First-principles data

## Cd2SO in P4/mmm
GGA-PBEsol results
calculated electronic band gap: 0.00 eV

## Mg2Hg2ZnTe5 in Cm
PBE0 results
calculated largest Eg near the Fermi energy: 2.106 eV
calculated highest occupied to lowest unoccupied eigenvalue gap: 2.106 eV

## Ba4Ge2Se4TeS3 in Pm
GGA-PBEsol results
volume: 29.6 A^3/atom

## Ge2SiC in P3m1
GGA-PBEsol results
mean density of states in a window of roughly ±0.4 eV centred on EF: 0.185 states/eV per atom

## Pt5NiSi3 in Amm2, (010) surface, 5.6 Å film
GGA-PBEsol results
average nearest-neighbor distance: 2.346 Å
height difference between the highest and lowest nuclei in the film: 4.107 Å
separation of the closest pair of atoms: 2.316 Å

## PbCdTe2 in R-3m, (11-20) slab, 4.5 Å film
GGA-PBE results
ionization energy: 4.94 eV

## ScZrGa2 in Pmmm
GGA-PBE results
mean density of states in a window of roughly ±0.2 eV centred on EF: 0.785 states/eV per atom
Fermi velocity averaged over the Fermi surface: 3.455 10⁵ m/s

## Mg2SiGeO6 in Cm
GGA-PBE results
remark: doubtful
hole effective mass (harmonic mean over directions): 2.391 mₑ

## InGaAl2N4 in I-4, (100) slab, 9.1 Å film
HSEsol results
calculated electronic band gap: 1.14 eV

## VWCN in R3m, (11-20) slab, 9.1 Å film
GGA-PBE results
electron work function: 4.45 eV

## M'-yttrium tantalate
HSE results
calculated largest Eg near the Fermi energy: 5.652 eV
calculated highest occupied to lowest unoccupied eigenvalue gap: 5.652 eV
experiment: optical gap = 5.1 eV (at an unstated temperature, from absorption and luminescence, on a powder)

## Ti5CN4 in C2/m
r²SCAN results
cell parameter a: 9.989 Å
unit-cell parameter b: 3.009 Å
cell length c: 7.378 Å